First-principles data

Q: What does PET-OMat-S (machine-learned potential) give for tin diselenide (space group Pa-3, cubic) (remark: doubtful: the cell is unstable against strain in DFT)?
A: The longitudinal sound velocity v_l (polycrystalline) is 3.344 km s⁻¹, the transverse acoustic velocity v_T in polycrystalline form is 1.170 km s⁻¹ and the Debye characteristic temperature from elastic data is 133.3 K.
In the lab, SnSe2 (1T, CdI2-type, P-3m1) shows a Debye temperature of 180 K (powder, calorimetric, low-temperature heat capacity).

Q: What does r2SCAN give for HfZrTi2O8 (space group C222) (-2% biaxial strain in the (100) plane)?
A: The strain energy per atom is 7.016 meV/atom and the average in-plane stress (tensile positive) is -4.261 GPa.

Task: estimate the PBE result for PtZn2 (space group Fm-3m).
Answer: D(E) averaged from about 0.2 eV below to about 0.2 eV above E_F 0.290 states/eV per atom, mean carrier speed at the Fermi energy 10.41 10⁵ m/s, Voigt–Reuss–Hill shear modulus 12.54 GPa, Hill Young's modulus E_H 36.16 GPa, C11 117.7 GPa and C12 97.74 GPa

Task: estimate the PBE0 result for magnesium metasilicate (space group C2/m, monoclinic).
Answer: calculated E_g^dir 7.328 eV
Experimentally, MgSiO3 (enstatite, Pbca) has a band gap of 8.8 eV (300 K, normal-incidence specular reflectance).

Task: estimate the PBE result for Fe3PdPtNi (space group P4mm, tetragonal) (remark: not the ground state).
Answer: D(E) averaged from about 0.2 eV below to about 0.2 eV above E_F 1.010 states/eV per atom, spin polarization near E_F -70.21 % and maximum spin magnetic moment on a single atom 2.988 μ_B

Task: estimate the MACE-MPA-0+D3(BJ) (machine-learned potential) result for Li2SbTaO6 (space group R3).
Answer: Voigt–Reuss–Hill shear modulus 38.99 GPa, Hill Young's modulus E_H 100.9 GPa, C11 204.5 GPa, C12 84.29 GPa, C13 20.43 GPa and C33 123.2 GPa

Q: What does r2SCAN give for CuZnS2 (space group P3m1) (+1% biaxial strain in the (0001) plane)?
A: The volume is 18.7 A^3/atom.

Q: What does PBEsol give for Y2TaNbO8 (space group C2, monoclinic) (ε_biax = +2.4% in the (010) plane)?
A: The maximum distance from Y to its first-shell neighbors is 2.425 Å and the (010) out-of-plane strain is -1.711 %.

Task: estimate the PBEsol result for ZrWN2 (space group P-3m1, trigonal).
Answer: volume 10.9 A^3/atom

Q: What does vdW-DF-cx give for Mo2PtAg (space group Pmm2, orthorhombic)?
A: The D(E) averaged from about 0.2 eV below to about 0.2 eV above E_F is 0.569 states/eV per atom.

Q: What does PBE give for BaCeO2F2 (space group R3m, rhombohedral) (ε_biax = -1% in the (10-10) plane)?
A: The calculated band gap is 1.88 eV.

Q: What does LDA give for BaLaTi2O6 (space group Fm-3m, cubic) (cell parameters taken from BaLaFe2O6)?
A: The D(E) averaged from about 0.2 eV below to about 0.2 eV above E_F is 0.216 states/eV per atom.

Task: estimate the PBE+D3(BJ) result for BiSbSe2Te (space group R3m, rhombohedral) (remark: without LO-TO splitting).
Answer: highest Γ-point phonon frequency 182 cm⁻¹
Experiment gives it a highest zone-centre phonon of 186.6 cm⁻¹ (5 K, polarised Raman scattering).

Q: What does PBEsol give for Zr2Cu (space group I4/mcm, tetragonal)?
A: The density is 7.406 g/cm³, the ⟨d_NN⟩ is 2.694 Å, the lattice parameter a is 6.677 Å, the lattice parameter c is 4.949 Å and the ⟨d_NN⟩ (Cu site, 10-fold coordination) is 2.738 Å.

Task: estimate the PBE result for Au4PbGeP4 (space group Amm2, orthorhombic).
Answer: volume 21.1 A^3/atom

Task: estimate the rev-vdW-DF2 result for PtWSe4 (space group P2/m, monoclinic).
Answer: volume 21.6 A^3/atom

Q: What does SevenNet-l3i5 (machine-learned potential) give for HfTeO4 (space group Cmmm, orthorhombic)?
A: The E_f is -2.13 eV atom⁻¹.

Q: What does GFN1-xTB (tight binding) give for TiN (space group Fm-3m) (at 9 GPa)?
A: The K_0 is 268 GPa.
As measured, TiN (Fm-3m) at ambient pressure has a bulk modulus of 292 GPa.

Task: estimate the LDA result for KCuVN2 (space group P-4m2, tetragonal) (ε_biax = -1% in the (001) plane).
Answer: D(E) averaged from about 0.2 eV below to about 0.2 eV above E_F 0.470 states/eV per atom

Task: estimate the MACE-MPA-0 (machine-learned potential) result for L12 TiZn3 (space group Pm-3m, cubic).
Answer: volume 15.2 A^3/atom
In the lab, it shows a volume of 15.20 Å³/atom (diffraction).

Q: What does r2SCAN give for Ta3CN2 (space group Amm2, orthorhombic)?
A: The volume is 11.7 A^3/atom.

Q: What does PBEsol give for 2H delafossite copper indium oxide?
A: The transverse acoustic velocity v_T in polycrystalline form is 2.394 km s⁻¹ and the Debye characteristic temperature from elastic data is 336.2 K.

Q: What does PBEsol give for Co3NiGe4 (space group R3, rhombohedral) (+1.6% biaxial strain parallel to (0001), zero out-of-plane strain)?
A: The calculated band gap is 0.00 eV.

Q: What does rSCAN give for MoB2 (space group P63/mmc) (at 4 GPa)?
A: The calculated band gap is 0.00 eV.
In the lab, MoB2 (phase not stated) at ambient pressure shows a band gap of 0 eV (a metal, no gap).

Task: estimate the PET-OMat-S (machine-learned potential) result for Ag2CuSn (space group P3m1, trigonal) (pressure: 5 GPa).
Answer: volume 17.5 A^3/atom

Q: What does optB86b-vdW give for Fe3CoPd3Ni5 (space group Pmm2, orthorhombic)?
A: The volume is 12.0 A^3/atom.

Task: estimate the PBEsol result for IrRhCo2 (space group Cm, monoclinic) (uniaxial strain ε = -1% along [010]).
Answer: volume 12.1 A^3/atom

Q: What does PBE give for nickel disilicide (space group Fm-3m, cubic)?
A: The D(E) averaged from about 0.2 eV below to about 0.2 eV above E_F is 0.304 states/eV per atom and the mean carrier speed at the Fermi energy is 6.868 10⁵ m/s.

Task: estimate the PBE result for GaSbSe3 (space group Immm, orthorhombic).
Answer: volume 24.5 A^3/atom

Q: What does PBEsol give for Li4MnCo3O8 (space group R-3m) (-1% biaxial strain in the (0001) plane)?
A: The maximum spin magnetic moment on a single atom is 2.275 μ_B.

Task: estimate the revPBE result for MnZn3 (space group P4/mmm) (+0.75% biaxial strain in the (100) plane).
Answer: D(E) averaged from about 0.4 eV below to about 0.4 eV above E_F 0.431 states/eV per atom and maximum spin magnetic moment on a single atom 3.118 μ_B
Experiment gives unstrained MnZn3 (α) an ordered moment of 2.5 μB (for Mn, neutron diffraction).

Q: What does LDA give for GeSi2N4 (space group Pm, monoclinic)?
A: The calculated E_g^dir is 4.042 eV.